Computed values

crystal & space group & system & method & remark & highest-frequency Γ mode without LO–TO splitting [1/cm] & experiment \\
\hline
InAs & - & (001) in-plane biaxial strain of +2%, no out-of-plane cell relaxation & PBE+D3 & without LO-TO splitting & 195 & unstrained InAs (F-43m): highest zone-centre phonon = 217 cm⁻¹ (at room temperature, by Raman scattering) \\
cubic AlP & - & - & PET-OMat-S (machine-learned potential) & without LO-TO splitting & 428 & zone-centre TO phonon = 54.5 meV (zincblende) \\
gray antimony (Sb) & - & +2.25% (0001) biaxial strain & WC & without LO-TO splitting & 128 & unstrained Sb (rhombohedral beta-phase (grey arsenic type), R-3m): highest zone-centre phonon = 149.2 cm⁻¹ (Raman spectroscopy) \\
pyrite-type GeO$_2$ & - & at 3 GPa & CHGNet 0.3.0+D3(BJ) (machine-learned potential) & without LO-TO splitting & 700 & GeO2 (rutile-type, P42/mnm) at ambient pressure: highest zone-centre phonon = 873 cm⁻¹ (300 K, micro-Raman spectroscopy) \\
Sc$_2$PBr & P4/mmm, #123 & at 8 GPa & PET-MAD-S 1.6 (machine-learned potential) & without LO-TO splitting & 246 & - \\
PtRu2NiSi4 & Pm & - & PET-OMat-S (machine-learned potential) & without LO-TO splitting & 446 & - \\
WSe$_2$ & - & nanosheet & DFT-PBEsol & without LO-TO splitting & 309 & - \\
MnCu7Sb4 & Amm2 & - & PET-OMat-S (machine-learned potential) & without LO-TO splitting & 227 & - \\
SrMg2F6 & P-3m1 & - & SevenNet-l3i5 (machine-learned potential) & without LO-TO splitting & 484 & - \\
PbFCl-type SrFBr & - & - & DFT-PBEsol & without LO-TO splitting & 288 & - \\
Ti$_4$AlN$_5$ & R$\bar{3}$m, #166 & - & SevenNet-l3i5 (machine-learned potential) & without LO-TO splitting & 657 & - \\
ZrPtS4 & C2/m & - & PET-OMat-S+D3(BJ) (machine-learned potential) & without LO-TO splitting & 358 & - \\
CoNiSi$_2$ & P4/mmm, #123 & -1.2% (100) biaxial strain & GFN1-xTB (tight binding) & without LO-TO splitting & 325 & - \\
HfZr5N6 & P-6m2 & - & PET-OMat-S (machine-learned potential) & without LO-TO splitting & 621 & - \\
cubic SrHfO3 & Pm-3m & +1.6% uniaxial strain along [110] & DFT-PBE & without LO-TO splitting & 569 & - \\
WC-type NbN & P$\bar{6}$m2, #187 & - & PET-OMat-S (machine-learned potential) & without LO-TO splitting & 531 & - \\